DFT results

Zr$_{2}$GaSe$_{4}$ (space group P2/m); MGGAC; density of states within about 0.2 eV of the Fermi level: 0.375 states/eV per atom
Ag$_{5}$Mn$_{2}$Sb (space group I4mm); r2SCAN+rVV10; density of states within about 0.2 eV of the Fermi level: 0.387 states/eV per atom; largest spin moment on one atom: 4.399 μB
CaMgCo$_{2}$Si$_{2}$ (space group P-3m1); PBEsol; density of states within about 0.2 eV of the Fermi level: 0.632 states/eV per atom; spin polarisation near the Fermi level: -10.45 %; largest spin moment on one atom: 0.245 μB
CoPd$_{3}$ (space group Cmmm); HSE06; density of states within about 0.2 eV of the Fermi level: 0.386 states/eV per atom; spin polarisation near the Fermi level: -45.86 %; largest spin moment on one atom: 2.492 μB; vs observed: CoPd3 (alloy, Fm-3m): ordered moment = 2 μB (for Co, neutron diffuse scattering)